Simulation summary

At the DFT-LDA level, As substituting for Se in β-GaSe (P63/mmc) (1 in 16) shows a computed widest gap near the Fermi level of 0.273 eV and a computed gap between filled and empty levels of 0.000 eV. Experimentally, undoped GaSe (P63/mmc) has a band gap of 2.01 eV (295 K, photoluminescence peak).
According to r2SCAN meta-GGA, the tetragonal WO₃(100) surface (P4/ncc, no. 130) (13.1 Å film) has a surface energy of 0.95 J/m2.
At the GGA-PBEsol level, Sr_Ba in EuGe2-type BaSi₂ (1 in 9) shows a substitution energy of 0.14 eV.
According to r2SCAN+D3(BJ)-ATM, the (100) surface of HfO2 (P42/nmc) (9.0 Å film) has an ionization energy of 5.31 eV.
At the rVV10 level, the rock-salt HfC(001) surface (7.0 Å film) shows a work function of 4.10 eV. Experimentally, HfC (Fm-3m) has a work function of 4.63 eV.
According to GGA-PBE, neutral Se_Te (next to 2 Bi and 1 Sc) in a sheet of Bi1 Sc1 Se1 Te2 (20-atom cell) (remark: doubtful) has an ionization energy of 5.36 eV.
According to GGA-PBE, the alpha-PbO2-type GeO₂(010) surface (5.4 Å film) has an ionization energy of 7.72 eV.
According to GGA-PBEsol, the Ge1 Ru1(110) surface (Pm3̄m, no. 221) (12.7 Å film) has a surface energy of 1.57 J/m2.
According to GGA-PBE, a sheet of AlB2N3 has an electron affinity of 1.62 eV.
According to PET-OMAD-S (machine-learned potential), the C49 TiSi₂(100) surface (3.5 Å film) has a surface energy of 2.17 J/m2.
At the PET-OMAD-S (machine-learned potential) level, neutral Vac_S (next to 6 Pb) in Cd1 Pb2 S2 Se1 (P3m1, no. 156) (24-atom cell, from the pure elements) shows a formation energy of 2.05 eV.
At the GGA-PBEsol level, the (110) surface of zinc-blende GaBi (F-43m) (4.5 Å film) shows a surface energy of 0.35 J/m2.